Simulation summary

Y3NiPd [R3] by DFT (r2SCAN) -> atomic volume 24 Å^3/atom
O₃ReTl [No. 15] by r²SCANh -> atomic volume 16 Å^3/atom
CdHgMg₂Se₄ [No. 121] by r²SCAN+rVV10 -> atomic volume 27 Å^3/atom
Ba₄Hf₂O₁₀Ta [No. 139] by DFT (r2SCAN) -> atomic volume 15 Å^3/atom
Cd₇CuInMg₂₃O₃₂ [No. 8] by r²SCANh -> atomic volume 13 Å^3/atom
dilead trioxide (Pb₂O₃) [No. 162] by DFT (r2SCAN) -> atomic volume 25 Å^3/atom [observed: Pb2O3 (P21/c): volume = 15.28 Å³/atom (diffraction)]
NiPdW [No. 59] by DFT (r2SCAN) -> atomic volume 14 Å^3/atom
O₆Ra₄Ti [No. 12] by DFT (r2SCAN) -> atomic volume 19 Å^3/atom
Ga6SnO10F2 [Cm] by rev-vdW-DF2 -> atomic volume 11 Å^3/atom
Cl₄SSc₄Se₃ [No. 156] by r²SCAN+D4 -> atomic volume 25 Å^3/atom
C₃NTi₃V [No. 160] by DFT (r2SCAN) -> atomic volume 10 Å^3/atom
B₂SiTi₂ [No. 187] by DFT (r2SCAN) -> atomic volume 11 Å^3/atom
Cd2TeS [P-4m2] by hybrid DFT (HSE06) -> atomic volume 30 Å^3/atom
Sc4AlZrN4 [P63/mmc] by r²SCAN+rVV10 -> atomic volume 13 Å^3/atom
Cl₅Cu₂Li₂NaSi₄Sr₈ [No. 10] by r²SCAN+rVV10 -> atomic volume 26 Å^3/atom
Ta2Ga2C [P63/mmc] by DFT (r2SCAN) -> atomic volume 15 Å^3/atom
Cu3VSe4 [Pmn21] by DFT (r2SCAN) -> atomic volume 21 Å^3/atom
SSiTa [No. 129] by DFT (r2SCAN) -> atomic volume 17 Å^3/atom
PdTl₂ [No. 140] by DFT (PBEsol) -> atomic volume 22 Å^3/atom [observed: volume = 21.58 Å³/atom (diffraction)]
BeS₄Zn₃ [No. 160] by DFT (r2SCAN) -> atomic volume 18 Å^3/atom
rock-salt lanthanum monotelluride by r²SCAN+rVV10 -> atomic volume 34 Å^3/atom [observed: volume = 32.91 Å³/atom (diffraction)]
SrYPd6 [P4/mmm] by DFT (r2SCAN) -> atomic volume 18 Å^3/atom
famatinite-type Ga₃InN₄ by r²SCAN+rVV10 -> atomic volume 12 Å^3/atom
As₂NiO₄ [No. 135] by r²SCAN+U+rVV10 -> atomic volume 14 Å^3/atom